Calculated properties

Crystal	Symmetry	System	measured	Theory	Calculated smallest valence-to-conduction band gap at the same k-point [eV]
Se	P3_121, trigonal	+2.4% biaxial (0001) strain at constant perpendicular cell length	unstrained Se (P3221): smallest direct gap 1.95 eV (at an unstated temperature)	revPBE+D3(BJ)	0.505
ordered ScIn0.5Ga0.5O3	P-3m1, trigonal	-1.6% isotropic strain within the (0001) plane	-	PW91	2.467
cubic BaZrO3	Pm-3m, cubic	at the lattice parameters of SrZrO3	unstrained BaZrO3 (cubic perovskite, Pm-3m): smallest direct gap 5.3 eV (Gamma-Gamma)	HSE06@PBE	5.343
InAlO3	Imma, orthorhombic	under an applied pressure of 9 GPa	-	PBE0@PBE	4.655